Calculated properties

- tetragonal TiZnIn2 [P4/mmm], substitutional Cd impurity at the Zn site (Cd_Zn), 1 in 8: PET-OMAD-S (machine-learned potential) energy of substitution 0.2 eV
- monoclinic V4W5 (010) surface [C2/m], 4.3 Å film: r2SCAN workfunction 4.7 eV
- tetragonal Ti2Ge (101) surface [P4/nmm], 9.7 Å film: HSEsol (remark: doubtful: it includes the strain energy of another functional's geometry) surface energy σ 2.5 J/m2
- tetragonal Sc2NiAl4Ge2 (001) surface [I4/mmm], 9.3 Å film: vdW-DF3-opt1 (remark: doubtful: it includes the strain energy of another functional's geometry) surface energy σ 1.2 J/m2
- cubic Lu4NiGa12 [Im-3m], substitutional Hf impurity at the Lu site (Hf_Lu), 1 in 8: r2SCAN unit-cell edge length a 8.367 Å, average distance from the dopant site to its 12 nearest neighbors 2.941 Å, change in average atomic volume -0.831 %
- Hg3Zn2SeTe4 [Imm2]: PET-OMAD-S (machine-learned potential) incompressibility 46 GPa
- monoclinic Mg4AuCu2Al [C2/m]: PBEsol (remark: doubtful: the k-mesh, or the interpolation on it, may be too coarse) unit-cell edge length a 8.012 Å, b-axis length 4.456 Å, unit cell dimension c 8.004 Å
- monoclinic RbAuCl4 (rubidium tetrachloroaurate) [C2/c], neutral Au self-interstitial (Au_i), 36-atom cell: HSE06 calculated largest spacing between adjacent energy levels near the Fermi level 1.922 eV, cell spin magnetic moment 1 μ_B, max. atomic spin moment ms 0.232 μ_B [measured: undoped RbAuCl4 (layered ABX4 type, monoclinic, C2/c): optical gap = 2.37 eV (powder absorption spectroscopy)]
- hexagonal CaPdO3 [P6322]: PBEsol calculated largest spacing between adjacent energy levels near the Fermi level 1.594 eV, calculated electronic gap between occupied and empty levels 1.594 eV
- RbLi2InCl6 [R-3]: PBEsol calculated energy band gap 4.0 eV
- tetragonal IrRhNi2 [P4mm], substitutional Cu impurity at the Ni site (Cu_Ni) (next to 4 Ir and 8 Ni), 1 in 16: LDA (remark: doubtful: it includes the strain energy of another functional's geometry) energy of substitution 0.2 eV
- orthorhombic Ni2Al [Pnma]: PBEsol incompressibility 190 GPa
- MgSbTe2Br [C2/m]: HSEsol calculated energy band gap 1.8 eV
- monoclinic BiAsTe3 [P21/m]: HSE06 (remark: doubtful: it includes the strain energy of another functional's geometry) enthalpy of formation -0.1 eV per atom
- hexagonal LaH3O3 (0001) surface [P63/m], 9.5 Å film: HSE06 geometric slab thickness excluding atomic radii 8.976 Å, minimum nearest-neighbour distance 0.959 Å
- orthorhombic Zn3S2Te [Imm2], neutral Te-site vacancy (V_Te), 30-atom cell, from the pure elements: PBEsol ΔEf 2.4 eV
- tetragonal MnCo8 [I4/mmm]: PET-OMat-S (machine-learned potential) cell volume per atom 11 Å³ per atom
- monoclinic MgZn2HgSTe3 [Pm]: SOGGA cell volume per atom 28 Å³ per atom
- trigonal BaMnP2Se8 (10-10) surface [P-3], 5.3 Å film: PBEsol workfunction 5.2 eV
- tetragonal Pt2Ag3 (101) surface [I4/mmm], 5.5 Å film: r2SCAN surface energy σ 1.4 J/m2
- trigonal FeCoAl [P3m1], neutral Fe-site vacancy (V_Fe) (14-fold site), 36-atom cell: PBEsol near-Fermi-level density of states (DOS, window half-width ≈ 0.4 eV) 0.766 states/eV per atom, spin polarisation near the Fermi level 2.46 %, cell spin magnetic moment 25.05 μ_B, max. atomic spin moment ms 2.534 μ_B
- orthorhombic NbMoSe3Te [Pmn21], free-standing 2D crystal, 1 layer: r²SCAN+D3(BJ) enthalpy of formation -0.6 eV per atom
- Sr2AlNbO6 [Fm-3m], In substituting for Nb, 1 in 4: HSE06 (remark: doubtful: the run may have ended in a false, metastable or unconverged electronic or spin state) calculated largest spacing between adjacent energy levels near the Fermi level 4.167 eV, cell spin magnetic moment 0.500 μ_B, max. atomic spin moment ms 0.068 μ_B
- orthorhombic BaCaAl4Se4Te4 [C222]: B1WC calculated energy band gap 3.0 eV